DFT results

Mg3Hg3Se4Te2 (space group P3m1) by PBEsol → elastic constant C44 11.57 GPa, Poisson's ratio (Hill average) 0.363, longitudinal speed of sound in a polycrystal 3.260 km/s, transverse speed of sound in a polycrystal 1.512 km/s, elastic Debye temperature 164.2 K
NaIn3P2Se2 (space group P-4m2) by HSE06 → theoretical band gap 1.61 eV
In4AlAs3Sb2 (space group Cm) by HSE06 (remark: doubtful: it includes the strain energy of another functional's geometry) → formation energy -0.32 eV per atom
L12 Pt3In (space group Pm-3m), +1.2% uniaxial strain along [001] by HSE06 → volume 16.1 Å³ per atom [experiment: unstrained Pt3In (Pm-3m): volume = 15.86 Å³/atom (diffraction)]
Mg2STe (space group P3m1), +0.75% biaxial strain in the (0001) plane by rSCAN → volume 28.0 Å³ per atom
vanadium(IV) sulfide (VS2) (space group P6_3mc) by PBEsol+DMFT → largest lasting moment of a d shell in the paramagnet 0.460 μB, largest instantaneous moment of a d shell 1.835 μB, mass enhancement of the quasiparticles 1.496
SnZrSiGeO7 (space group P1) by HSE03 → theoretical band gap 3.94 eV
Lu2AsTe (space group R-3m) by HSE06 → volume 25.3 Å³ per atom
MgY2HfO6 (space group R-3) by PBEsol → formation energy -3.44 eV per atom
NaSrP (space group R-3m) by evGW@r2SCAN → theoretical smallest direct gap 1.847 eV
TiRu3C (space group Pm-3m) by MACE-MPA-0 (machine-learned potential) → volume 13.0 Å³ per atom
Hg2Zn3S2Te3 (space group R3m), +4.5% shear strain between [1-100] and [11-20] by B3LYP+SOC → energy relative to the unstrained cell 3.642 meV/atom, shear stress 0.892 GPa
YRuAl2 (space group Cmcm), on the lattice of YCoAl2 by PET-OMat-S (machine-learned potential) (remark: without LO-TO splitting) → highest zone-center phonon frequency 357 cm⁻¹
LiGeP (space group R3m) by PET-OMat-S (machine-learned potential) → volume 18.8 Å³ per atom
TiAg2Au (space group Fmmm) by HSE03 → density of states within about 0.4 eV of the Fermi level 0.424 states/eV per atom, spin polarisation near the Fermi level 20.69 %, largest spin moment on one atom 1.414 μB
In4SbPBi2 (space group I-4), +1% biaxial strain in the (001) plane by PBEsol → theoretical band gap 0.00 eV